DFT results

LDA run on YSc2GaN4 (space group P4/mmm), at the lattice parameters of YSc2InN4 finished: elastic constant C33 = 239.2 GPa, elastic constant C44 = 127.1 GPa, Poisson's ratio (Hill average) = 0.199, longitudinal speed of sound in a polycrystal = 7.679 km/s, transverse speed of sound in a polycrystal = 4.708 km/s, elastic Debye temperature = 673.5 K
GFN1-xTB (tight binding) run on GeSi5N8 (space group I-4) finished: mean electron effective mass = 1.13 electron masses
PBEsol run on RbAu3O2 (space group P-3m1) finished: theoretical band gap = 1.50 eV
AM05 run on Cs3CuO (space group P63/mmc), +1% uniaxial strain along [1-100] finished: theoretical smallest direct gap = 1.621 eV
PET-OMat-S (machine-learned potential) run on Rh finished: shear modulus (Hill average) = 141.7 GPa, Young's modulus (Hill average) = 356.1 GPa, elastic constant C11 = 389.1 GPa, elastic constant C12 = 170.8 GPa, elastic constant C44 = 168.8 GPa [lab value: shear modulus 154.2 GPa (single crystal, Voigt average of elastic constants measured at room temperature), Young's modulus 379 GPa (fcc), C11 413 GPa (fcc, 300 K), C12 194 GPa (single crystal), C44 184.1 GPa (single crystal, 300 K)]
PBE run on InAlN2 (space group P3m1), +1.2% shear strain between [1-100] and [0001] finished: mean distance to the nearest neighbour = 1.985 Å, shortest distance from Al to its first shell of neighbours = 1.880 Å, longest distance from Al to its first shell of neighbours = 2.010 Å
PW91 run on ZrAs (space group Fm-3m) finished: density of states within about 0.2 eV of the Fermi level = 0.520 states/eV per atom, mean Fermi velocity = 7.102 10⁵ m/s
PBEsol run on K2PtH6 (space group Fm-3m) finished: Poisson's ratio (Hill average) = 0.277, longitudinal speed of sound in a polycrystal = 2.938 km/s, transverse speed of sound in a polycrystal = 1.631 km/s, elastic Debye temperature = 222.4 K
PET-OMat-S (machine-learned potential) run on NbSTe (space group P-6m2) (remark: doubtful: it includes the strain energy of another functional's geometry) finished: formation energy = -0.66 eV per atom
Stillinger-Weber (force field) run on zinc-blende ZnS finished: shear modulus (Hill average) = 21.84 GPa, Young's modulus (Hill average) = 59.99 GPa, elastic constant C11 = 104.5 GPa, elastic constant C12 = 66.17 GPa, elastic constant C44 = 23.81 GPa, Poisson's ratio (Hill average) = 0.373 [lab value: shear modulus 33 GPa (cubic, polycrystal, 293 K), Young's modulus 74 GPa (polycrystal, standard CVD), C11 104.6 GPa (single crystal, 300 K), C12 65.3 GPa (single crystal, 300 K), C44 44.6 GPa (sphalerite, single crystal, 298 K), Poisson's ratio 0.32 (polycrystal, 298 K, multispectral grade, vapor deposited)]
PBEsol run on YAl7N8 (space group Cmmm) finished: hole mass (harmonic mean over directions) = 0.556 m_e
PBE run on In2AlP2As (space group Imm2), -3% uniaxial strain along [010] finished: volume = 25.1 Å³ per atom
PBE0@PBE run on BaCa2Sn3O9 (space group P4/mmm), at the lattice parameters of BaSr2Sn3O9 finished: theoretical band gap = 3.53 eV
MACE-MPA-0 (machine-learned potential) run on TiCo6Si2Ge4 (space group P-6m2) finished: formation energy = -0.38 eV per atom
PBE run on FeVO4 (space group Cmmm) (remark: not the ground state) finished: density = 4.694 g/cm³, mean distance to the nearest neighbour = 1.882 Å, lattice constant a = 6.405 Å, lattice constant b = 6.756 Å, lattice constant c = 2.792 Å, mean distance from the Fe site to its 6 nearest neighbours = 1.966 Å [lab value: FeVO4 (P-1): density 3650 kg/m³, or 3.65 g/cm³]
PBE+D3(BJ) run on NbW2MoS8 (space group Imm2), -3% [001] uniaxial strain finished: energy relative to the unstrained cell = 11.32 meV/atom, uniaxial stress, positive in tension = -6.881 GPa
SevenNet-0 (machine-learned potential) run on MnO (space group I-4m2), +0.75% biaxial strain in the (001) plane (remark: doubtful: it relaxed to a cell whose proportions differ from the given one's by over 8%) finished: volume = 14.3 Å³ per atom [lab value: unstrained MnO (Fm-3m): volume 10.98 Å³/atom (diffraction)]
PBEsol run on Ge2SnSe2Te (space group Imm2) finished: volume = 24.8 Å³ per atom
rev-vdW-DF2 run on PbZnBiCl (space group P-6m2), +1% equibiaxial strain in (0001) finished: lattice constant a = 3.552 Å, lattice constant c = 20.65 Å, density = 7.610 g/cm³, mean distance to the nearest neighbour = 2.874 Å, shortest distance from Zn to its first shell of neighbours = 2.334 Å, longest distance from Zn to its first shell of neighbours = 2.457 Å
PBE+U run on Na2Fe2O3F2 (space group C2/m) finished: volume = 15.6 Å³ per atom
WC run on MgPbO2 (space group P4/nmm), +1.6% [001] uniaxial strain finished: theoretical smallest direct gap = 1.810 eV
MACE-MPA-0 (machine-learned potential) run on AuSn8Sb (space group C222), under an applied pressure of 8 GPa finished: volume = 24.9 Å³ per atom
PET-OMAD-S+D3(BJ) (machine-learned potential) run on W2Mo2S3Se5 (space group P3m1), -1.6% biaxial strain in the (0001) plane finished: energy relative to the unstrained cell = 7.934 meV/atom, mean in-plane stress, positive in tension = -4.581 GPa
PBEsol run on HfZr2NbO8 (space group P-4m2) finished: volume = 10.8 Å³ per atom